[DFT (PBEsol)] Zn3SSeTe in Imm2 (remark: doubtful): orientationally averaged electronic relative permittivity εr,∞ = 7.682, orientationally averaged refractive index in the long-wavelength limit = 2.772
[DFT (r2SCAN)] strontium tantalum niobium oxide (Sr2TaNbO7) in Cm: orientationally averaged electronic relative permittivity εr,∞ = 3.155, orientationally averaged refractive index in the long-wavelength limit = 1.776
[DFT (PBEsol)] BaPbHf2O6 in Cm: orientationally averaged electronic relative permittivity εr,∞ = 4.853, orientationally averaged refractive index in the long-wavelength limit = 2.203
[N12] Si3CO8 in P1: orientationally averaged electronic relative permittivity εr,∞ = 2.208, orientationally averaged refractive index in the long-wavelength limit = 1.486
[r2SCAN+D3(BJ)] Ba2SnO4 in Pbam: orientationally averaged electronic relative permittivity εr,∞ = 4.035, orientationally averaged refractive index in the long-wavelength limit = 2.009
[DFT (r2SCAN)] gallium aluminum nitride (GaAl2N3) in Imm2: orientationally averaged electronic relative permittivity εr,∞ = 4.608, orientationally averaged refractive index in the long-wavelength limit = 2.147; vs experiment: GaAl2N3 (alloy, P63mc): refractive index 2.174 (film, in the basal plane, prism coupling at 632.8 nm)
[DFT-LDA] BaSrHf2O6 in R3: orientationally averaged electronic relative permittivity εr,∞ = 4.025, orientationally averaged refractive index in the long-wavelength limit = 2.006, optical anisotropy Δn (ne − no) = -0.084
[DFT (PBEsol)] CdZn5SSe5 in Pm, on the lattice of MgZn5SSe5 (remark: doubtful): orientationally averaged electronic relative permittivity εr,∞ = 7.286, orientationally averaged refractive index in the long-wavelength limit = 2.699
[r2SCAN+D4] orthorhombic CZSiS: orientationally averaged electronic relative permittivity εr,∞ = 6.695, orientationally averaged refractive index in the long-wavelength limit = 2.587
[DFT (r2SCAN)] potassium gold chloride (KAuCl2) in C2/m: orientationally averaged electronic relative permittivity εr,∞ = 2.357, orientationally averaged refractive index in the long-wavelength limit = 1.535
[DFT (r2SCAN)] α-aluminum trifluoride: orientationally averaged electronic relative permittivity εr,∞ = 1.929, orientationally averaged refractive index in the long-wavelength limit = 1.389, optical anisotropy Δn (ne − no) = 0.001; vs experiment: refractive index 1.38 (at 589 nm)
[DFT (PBEsol)] MgCd3S2Te2 in Amm2 (remark: doubtful): orientationally averaged electronic relative permittivity εr,∞ = 7.070, orientationally averaged refractive index in the long-wavelength limit = 2.659